Calculated properties

Crystal & Space group & System & Functional & Remark & Result & measured \\
\hline
TaCo2In & P4/mmm, #123 & - & v2-sregTM & - & D(E) averaged from about 0.2 eV below to about 0.2 eV above E_F 0.322 states/eV per atom; mean carrier speed at the Fermi energy 3.978 10⁵ m/s; spin polarization near E_F 67.53 %; maximum site-projected spin moment 1.054 Bohr magnetons & - \\
InBPSb & P3m1, #156 & -3.6% strain along [1-100], no Poisson relaxation & HSE06 & - & calculated band-gap energy 0.43 eV & - \\
Cs2KHfOF5 & I4mm, #107 & - & LDA & - & G_H 21.88 GPa; VRH-averaged elastic modulus E 57.07 GPa; stiffness matrix element C11 75.50 GPa; stiffness matrix element C12 47.97 GPa; stiffness matrix element C13 23.45 GPa & - \\
Be2HgZn2Se5 & R3m, #160 & - & r2SCAN & - & ρ 5.688 g cm⁻³; nearest-neighbor distance averaged over all atoms 2.353 angstrom; a 3.920 angstrom; c-axis lattice parameter 48.99 angstrom; mean bond length between the Be site and its 4 nearest neighbours 2.324 angstrom & - \\
ZnO & P3m1, #156 & (0001) biaxial strain, ε = +2.4% & r2SCAN & - & hole conductivity effective mass (directional harmonic mean) 0.548 m0; median of the energy distribution of optical transitions 7.699 eV; E(ε) − E(0) 9.883 meV atom⁻¹; mean in-plane stress (negative in compression) 5.340 GPa & unstrained ZnO (P63mc): hole mass = 0.59 m_e (overall value) \\
Cr3Si-type Nb3Si & - & (001) biaxial strain, ε = -2.25% & r2SCAN & - & volume 16.1 Å³/atom & unstrained Nb3Si (Pm-3m): volume = 18.79 Å³/atom (diffraction) \\
Hf4NbMoSe6Te6 & P1, #1 & - & MS0 & - & D(E) averaged from about 0.4 eV below to about 0.4 eV above E_F 0.320 states/eV per atom; spin polarization near E_F 3.33 %; maximum site-projected spin moment 1.038 Bohr magnetons & - \\
BaSn & P63/mmc, #194 & - & r2SCAN & doubtful & D(E) averaged from about 0.2 eV below to about 0.2 eV above E_F 1.006 states/eV per atom; mean carrier speed at the Fermi energy 4.241 10⁵ m/s & - \\
Xe & P63/mmc, #194 & pressure: 1.5 GPa & r2SCAN+D3(BJ) & - & hole conductivity effective mass (directional harmonic mean) 1.145 m0 & - \\
AlGa4NP4 & P1, #1 & (001) biaxial strain, ε = -2.4% & AK13 & - & hole conductivity effective mass (directional harmonic mean) 0.453 m0 & - \\
CaMoF6 & Fm-3m, #225 & - & PBEsol & - & formation energy from the elements -3.01 eV atom⁻¹ & - \\
ordered Sr0.75Ca0.25O & Pm-3m, #221 & - & PBEsol+U & - & volume 16.1 Å³/atom & - \\
BaAgAlH6 & F-43m, #216 & - & PBEsol & - & volume 12.5 Å³/atom & - \\
AuSbTe2 & Amm2, #38 & - & r2SCAN & - & volume 27.1 Å³/atom & - \\
ordered In0.2Ga0.2Al0.6P & R3m, #160 & (0001) biaxial strain, ε = +2.4% & PBEsol & - & calculated smallest valence-to-conduction band gap at the same k-point 1.096 eV & - \\
HgZn3S4 & P3m1 & +2% biaxial strain in the (0001) plane, other dimensions held & PBEsol & doubtful & static dielectric constant 11.9 & - \\
MoCrGaC & P-3m1, #164 & - & LDA & - & D(E) averaged from about 0.2 eV below to about 0.2 eV above E_F 0.782 states/eV per atom & - \\
HfZr2S2Te3Se & P1, #1 & Cm site ordering, fraction of unlike pairs = 31% & r2SCAN+D3(BJ) & - & D(E) averaged from about 0.4 eV below to about 0.4 eV above E_F 0.159 states/eV per atom; energy per atom referenced to the Cm-ordered phase with 44% unlike pairs 0.985 meV atom⁻¹ & - \\
TaMnRu6 & P4/mmm & - & r2SCAN & doubtful & formation energy from the elements -0.05 eV atom⁻¹ & - \\
ordered Cd0.75Hg0.25Se & Pm, #6 & under biaxial strain of -3.6% in the (100) plane, other dimensions fixed & r2SCAN & doubtful & E(ε) − E(0) 30.69 meV atom⁻¹ & - \\
MgV2O5 & Cmcm, #63 & pressure: 12 GPa & r2SCAN & - & total magnetic moment per atom 0.25 μB/atom & - \\
In2Si2P3Br3 & - & 2D sheet, fixed Al2Si2P3Br3 cell & LDA & - & calculated band-gap energy 1.09 eV & - \\
AgAlTe2 & Amm2, #38 & - & WC & doubtful: it includes the strain energy of another functional's geometry & formation energy from the elements -0.13 eV atom⁻¹ & - \\
SrBiFeNbO6 & R3, #146 & - & TASK & - & electron band mass 1.63 m0 & - \\
Mn6ZnSn & Pm, #6 & pressure: 8 GPa & PBEsol & - & calculated band-gap energy 0.00 eV & - \\
Ca3PSb & Pmmn & - & HSE06 & - & formation energy from the elements -1.18 eV atom⁻¹ & - \\
Mg3CdSn2O6 & P4mm & - & r2SCAN+rVV10 & - & a 3.922 angstrom; c-axis lattice parameter 12.51 angstrom; ρ 4.476 g cm⁻³; nearest-neighbor distance averaged over all atoms 2.061 angstrom & - \\
Hf4MoC2N3 & I4mm & - & PBEsol+DMFT & - & calculated band-gap energy 0.00 eV & - \\
Zr3Ti3Sn2Si & P-62m, #189 & - & PET-OMat-S (machine-learned potential) & - & stiffness matrix element C44 83.38 GPa; ν_H 0.260; polycrystalline longitudinal elastic wave velocity v_l 5.600 km s⁻¹; transverse elastic wave velocity in the polycrystal 3.191 km s⁻¹; elastic Debye temperature θ_D 388.9 K & - \\
Ba2TiSnO6 & P4/mmm & -0.75% uniaxial strain along [001] & r2SCAN & - & E(ε) − E(0) 0.685 meV atom⁻¹; uniaxial normal stress (compression negative) -1.962 GPa & - \\
α-cristobalite GeO2 & P41212, #92 & +3.6% shear deformation between [100] and [001] & DD-PBE0 & - & calculated band-gap energy 7.45 eV & unstrained GeO2 (rutile, P42/mnm): band gap = 4.6 eV \\
TaTiMn4B2 & Amm2, #38 & - & SOGGA & - & D(E) averaged from about 0.2 eV below to about 0.2 eV above E_F 0.869 states/eV per atom; spin polarization near E_F -11.12 %; maximum site-projected spin moment 0.304 Bohr magnetons & - \\